Simulation summary

Formula  Space group  experimental value  Method  Remark  Result
TlCl  Pm-3m  band gap = 3.2 eV (cubic)  HSE06+D3  D3 may have made this false  calculated E_gap 2.7 eV
Lu5Si3  P6_3/mcm  volume = 22.35 Å³/atom (diffraction)  PET-OMATPES (a learned potential that was trained on r2SCAN), at its own relaxed structure and not DFT's  -  volume per atom 22 Å³ per atom
EuPO4  P21/c  b = 6.864 Å (powder X-ray diffraction, on the paper's own axes)  B3LYP  -  lattice constant a 6.424 Å; b lattice parameter 6.950 Å; c-axis length 8.099 Å; β 126.04 °
AsSeI  P21/c  volume = 30.09 Å³/atom (diffraction)  r2SCAN-L  -  volume per atom 33 Å³ per atom
hcp Co  P63/mmc  saturation moment per atom = 1.715 μB (hexagonal, near 0 K)  vdW-DF3-opt2  -  net spin moment 1.6 Bohr magnetons per atom
cubic barium zirconium oxide  Pm-3m  smallest direct gap = 4.89 eV (cubic perovskite, UV-visible transmittance)  PBE0  -  calculated E_g (direct) 5.73 eV
scheelite-type lead molybdenum oxide  -  -  BLYP  the highest polar mode's  zone-center TO phonon frequency 731 1/cm
LaCuOSe (lanthanum copper oxyselenide)  P4/nmm  -  optB86b-vdW  -  heat of formation -2.1 eV per atom